According to r2SCAN meta-GGA, MnZrO3 (R-3) has a calculated band gap of 2.91 eV.
At the PET-OMat-S (machine-learned potential) level, Mn2AgZn (P4/mmm) (remark: not the ground state) shows a bulk modulus K of 86 GPa.
According to r2SCAN meta-GGA, PbCdS2 (P3m1) has an average volume per atom of 30.0 Å³/atom.
According to DFT-LDA, W2V3C5 (I-4m2) has an average volume per atom of 11.6 Å³/atom.
According to PET-OMAD-S+D3(BJ) (machine-learned potential), rock-salt sodium iodide ((111) in-plane biaxial strain of +0.5%) has an average volume per atom of 30.7 Å³/atom. In experiments on unstrained NaI (Fm-3m), the volume is 33.90 Å³/atom (diffraction).
At the r2SCAN meta-GGA level, ordered Ge0.2Si0.8C (P3m1) shows a lowest zone-centre optic mode frequency (negative when imaginary) of 138.3 cm⁻¹.
According to MACE-MPA-0 (machine-learned potential), rhombohedral BiFeO3 (R3c) (+1% uniaxial strain along [11-20]) (remark: not the ground state) has a ΔE vs. the undeformed cell of 0.528 meV per atom and a uniaxial stress (tension positive) of 1.298 GPa.
According to DFT (PBE), LaCrGe3 (P63/mmc) (+1.5% biaxial strain in the (11-20) plane) has a net spin moment of 0.27 μ_B/atom. In experiments on unstrained LaCrGe3 (hexagonal, P63/mmc), the saturation moment per atom is 0.25 μB.